Computed values

1. monoclinic YRb2SbTe4 (P2/m, monoclinic), at the lattice parameters of K2YSbTe4: GW (G0W0@r²SCAN) calculated energy gap 2.0 eV
2. monoclinic Mg4BaO5 (C2/m, monoclinic): PBE0-1/3 calculated energy gap 5.7 eV
3. orthorhombic Au2NaKSe2 (Amm2, orthorhombic): DFT-HSE06 calculated energy gap 2.5 eV
4. NaCl-type strontium sulphide: DFT-HSE06 calculated energy gap 3.5 eV [lab value: band gap 4.32 eV (an indirect gap, at an unstated temperature)]
5. rhombohedral Sn2ZrS6 (R-3, rhombohedral): HSE06+D3(BJ) calculated energy gap 1.2 eV
6. NiAs-type magnesium selenide, -0.75% (0001) biaxial strain: HSE12 calculated energy gap 3.6 eV [lab value: unstrained MgSe (zincblende, F-43m): band gap 4.0 eV]
7. orthorhombic Pt2Rh (Immm, orthorhombic): DFT-HSE06 calculated energy gap 0.0 eV
8. rhombohedral NbLi3Se3Te (R3m, rhombohedral): DFT-HSE06 calculated energy gap 2.8 eV
9. tetragonal AlTi4Mg3 (P4/mmm, tetragonal): DFT-r2SCAN calculated energy gap 0.0 eV
10. monoclinic V2MgCl6 (C2/m, monoclinic): DFT-r2SCAN (remark: not the ground state) calculated energy gap 2.4 eV
11. tetragonal ZnPb2MgSe4 (P-42m, tetragonal): DFT-r2SCAN calculated energy gap 0.7 eV
12. monoclinic RbCs5Cl2Br4 (C2/m, monoclinic): DFT-PBEsol calculated energy gap 4.4 eV
13. trigonal BiSrAsO6 (P312, trigonal): r²SCAN+D3(BJ) calculated energy gap 2.2 eV
14. tetragonal NiCo5 (P4/mmm, tetragonal), at the lattice parameters of Rh5Ni: DFT-HSE06 calculated energy gap 0.0 eV
15. monoclinic Bi4ZrHf3Y4 (C2/m, monoclinic): DFT-HSE06 calculated energy gap 0.0 eV
16. monoclinic CGe2Pb3Si2 (Cm, monoclinic): HISS calculated energy gap 0.0 eV
17. orthorhombic AgY2Ge (Amm2, orthorhombic): AM05 calculated energy gap 0.0 eV
18. tetragonal GaInCdTe4 (I-4, tetragonal): DFT-HSE06 calculated energy gap 1.8 eV
19. cubic Mn4ZrHf (F-43m, cubic), under uniaxial strain of +1% in the [110] direction, other dimensions fixed: TM calculated energy gap 0.0 eV
20. tetragonal Zn2Mg2SeTe3 (P-4m2, tetragonal): r²SCAN0 calculated energy gap 3.6 eV
21. AlS (P63/mmc): r²SCAN+D3(BJ) calculated energy gap 1.9 eV
22. rhombohedral SnIn2CaO6 (R3, rhombohedral), +1.5% biaxial strain parallel to (10-10), zero out-of-plane strain: DFT-HSE06 calculated energy gap 3.1 eV
23. rhombohedral Zn2CaSeO6 (R3, rhombohedral): DFT-HSE06 calculated energy gap 3.7 eV
24. trigonal SnZrSSe3 (P3m1, trigonal), at a pressure of 1.5 GPa: r²SCAN+D3(BJ) calculated energy gap 0.7 eV